Computed values

At the SevenNet-l3i5 (machine-learned potential) level, Y₄Si₅Ge₃ in C2, no. 5 shows a bulk modulus of 78 GPa.
At the PET-OMat-S (machine-learned potential) level, HgMn₂C in R3̄m, no. 166 shows a bulk modulus of 102 GPa.
At the MEAM (force field) level, Fe3Mn2 in I4/mmm shows a bulk modulus of 156 GPa. In the lab, Fe3Mn2 (alloy, Fm-3m) shows a bulk modulus of 123 GPa (293 K, ultrasonic pulse-echo overlap).
According to DFT (PBEsol), Ti₂LaBaN₅ in P4/mmm, no. 123 (on the lattice of BaLaTi2O5) has a bulk modulus of 191 GPa.
According to DFT (PBEsol), Rb2O in Pnma (on the lattice of K2O) has a bulk modulus of 56 GPa.
At the DFT (PBEsol) level, HgLi₂SiS₂Se₂ in Fmm2, no. 42 shows a bulk modulus of 40 GPa.
According to PET-OMAD-S (machine-learned potential), Al₄Cu₂W₃ in C2/m, no. 12 has a bulk modulus of 177 GPa.
At the BEEF-vdW level, Ga₂ZnGeO₆ in P3̄m1, no. 164 shows a bulk modulus of 63 GPa.
According to SevenNet-l3i5 (machine-learned potential), Sn₃SrBa₂O₉ in Cmmm, no. 65 has a bulk modulus of 140 GPa.
According to DFT (PBEsol), nickel trifluoride (NiF₃) in Pm3̄m, no. 221 (on the lattice of TiF3) has a bulk modulus of 27 GPa.
According to SevenNet-0 (machine-learned potential), ZnPd₄Sr₂Ge₃ in P4̄m2, no. 115 has a bulk modulus of 83 GPa.
At the r2SCAN meta-GGA level, AlInIr₄Mn₂ in P4/mmm, no. 123 shows a bulk modulus of 220 GPa.
At the PET-OMat-S (machine-learned potential) level, Hg₅Mg₃S₇Se in P3m1, no. 156 shows a bulk modulus of 50 GPa.
At the SevenNet-0 (machine-learned potential) level, AlBiBr₆ in R3̄, no. 148 shows a bulk modulus of 16 GPa.
According to r2SCAN meta-GGA, GaZn₂Ca in R3̄m, no. 166 has a bulk modulus of 52 GPa.
At the DFT (PBEsol) level, Ge4Sn2STe5 in P3m1 shows a bulk modulus of 43 GPa.